DFT results

At the r²SCAN level, Y3Au2Ga (P4/mmm) (+1.5% uniaxial strain along [100], other dimensions held) shows a mean NN distance of 3.105 Å, a d_min(Ga–first shell) of 3.115 Å and a maximum first-shell bond length around gallium of 3.115 Å. At the r²SCAN level, beryllium cadmium zinc sulfide (Be2CdZn2S5) (R3m, No. 160) ((11-20) biaxial strain, ε_∥ = +3%, ε_⊥ = 0) shows a calculated E_g^dir of 2.296 eV. According to evGW@r2SCAN, YBiO2I2 (P4mm, No. 99) (+3% (001) biaxial strain) has a calculated E_g^dir of 3.626 eV. According to PBEsol, Co2Ni2GaHg3 (Fmmm) has a mean atomic volume of 14.0 Å³/atom. According to PBEsol, zirconium palladium antimonide (ZrPd6Sb) (P4/mmm, No. 123) has a room-temperature resistivity of 43.6 μΩ cm. At the HSE06 level, BaPb3S4 (Cmmm) (+1.6% uniaxial strain along [010], other dimensions held) shows a calculated E_g^dir of 1.431 eV. At the optPBE-vdW level, TiCr2SiC4 (P3m1, No. 156) shows a calculated VBM–CBM gap of 0.00 eV. At the PET-OMat-S (machine-learned potential) level, B2Al2NAs3 (C2, No. 5) shows a Hill-averaged shear modulus G_H of 77.64 GPa, a Young's modulus E in the Hill approximation of 189.8 GPa, a max. Γ phonon freq. (computed cell) of 796.4 cm⁻¹, an isotropic Poisson ratio (VRH) of 0.222, an isotropic aggregate V_P of 7.086 km s⁻¹ and a transverse wave speed c_T in a polycrystalline solid of 4.235 km s⁻¹. At the PBEsol level, yttrium hafnium boride (YHfB4) (Immm, No. 71) shows a room-temperature resistivity of 8.4 μΩ cm. According to r²SCAN, intermetallic Co5Pt (Cmmm, No. 65) has a ρ_calc of 11.54 g/cc, a mean NN distance of 2.495 Å, a cell parameter a of 3.608 Å, a lattice parameter b of 10.84 Å, a c lattice constant of 3.607 Å and an average Co-site bond length (12 nearest neighbors) of 2.547 Å. According to rev-vdW-DF2, LaYSbTe (R3m, No. 160) has a mean atomic volume of 32.0 Å³/atom. At the DD-r2SCANH level, Ca4MgTe5 (R-3m) shows a calculated E_g^dir of 3.675 eV. At the PET-OMAD-S (machine-learned potential) level, titanium niobium boride (TiNb2B4) (Immm, No. 71) shows a B_0 of 234 GPa. According to r²SCAN, TiPtAl2 (Fm-3m) has a ΔH_f of -0.74 eV/atom. At the r²SCAN level, yttrium aluminum indium oxide (Y2AlInO6) (P21/c, No. 14) (at the lattice parameters of Sc2AlInO6) shows a mean NN distance of 1.943 Å and an average Y-site bond length (6 nearest neighbors) of 2.283 Å. According to r²SCAN, GaAl3B2P6 (P3m1, No. 156) has a ρ_calc of 2.830 g/cc, a mean NN distance of 2.175 Å, a cell parameter a of 3.657 Å, a c lattice constant of 18.15 Å and an average distance from the P site to its first coordination shell of 2.247 Å. According to r²SCAN, La4SiSeS2 (P2/m, No. 10) has a ρ_calc of 5.452 g/cc, a mean NN distance of 3.000 Å, a cell parameter a of 7.365 Å, a lattice parameter b of 4.286 Å, a c lattice constant of 7.441 Å and a lattice angle β of the conventional cell of 109.5 degrees. According to LDA, strontium yttrium silicide (SrYSi2) (Amm2, No. 38) has a calculated VBM–CBM gap of 0.00 eV. According to rev-vdW-DF2, HfVC (Fmmm) has a calculated VBM–CBM gap of 0.00 eV. At the PBEsol+SOC level, intermetallic V2Fe (Fmmm, No. 69) shows a net spin moment of 0.32 μ_B/atom. According to AM05, aluminum selenide (Al2Se5) (I4/m, No. 87) (uniaxial [100] strain of -1%) has a calculated VBM–CBM gap of 1.68 eV. According to PBEsol, intermetallic BaMgAl3 (I-4m2, No. 119) has a B_0 of 49 GPa. According to PBEsol, lanthanum zirconium palladium antimonide (LaZrPd2Sb2) (P-3m1, No. 164) has a ρ_0 × λ (∥ c) of 19.57 10⁻¹⁶ Ω m², an isotropic Poisson ratio (VRH) of 0.330, an isotropic aggregate V_P of 4.243 km s⁻¹, a transverse wave speed c_T in a polycrystalline solid of 2.139 km s⁻¹ and a Debye temperature Θ_D from the average sound velocity of 255.4 K. According to MS-B86bl, tin silicide (SnSi7) (P3m1, No. 156) (+1.2% (0001) biaxial strain) has a strain energy E_s of 3.478 meV atom⁻¹ and an average in-plane normal stress (+ tensile, − compressive) of 2.325 GPa. At the MS2 level, K3SbSe3 (R3m, No. 160) shows a mean atomic volume of 33.6 Å³/atom. When K3SbSe3 (P213) is measured, the volume is 33.51 Å³/atom (diffraction). According to PBEsol, intermetallic TiCu4 (I4/m, No. 87) has a lowest zone-center optical phonon frequency (negative if imaginary) of 165.3 cm⁻¹. At the r²SCAN level, GaAl3PSb3 (R3m) (remark: without LO-TO splitting) shows a highest Γ-point phonon frequency of 426 cm⁻¹. According to HSE06, CsTiO6I (P312) (-1% biaxial strain in the (0001) plane) has a calculated E_g^dir of 3.808 eV. According to r²SCAN, BaSrRhGe (R3m) has a basal-plane ρλ of 13.06 10⁻¹⁶ Ω m² and a ρ_0 × λ (∥ c) of 172.5 10⁻¹⁶ Ω m². At the MACE-MPA-0+D3(BJ) (machine-learned potential) level, Ca4N2ClI (P-6m2) (at 2 GPa) shows a mean atomic volume of 19.7 Å³/atom. According to HISS, intermetallic Zn3Ag (P-6m2, No. 187) (at the lattice parameters of Au3Ag) has a calculated VBM–CBM gap of 0.00 eV. Experiment gives unstrained Ag0.25Zn0.75 (alloy, P63/mmc) a band gap of 0 eV (a metal, no gap). According to r2SCAN+D3(BJ), NaHTe (P21/m) has a mean atomic volume of 23.2 Å³/atom.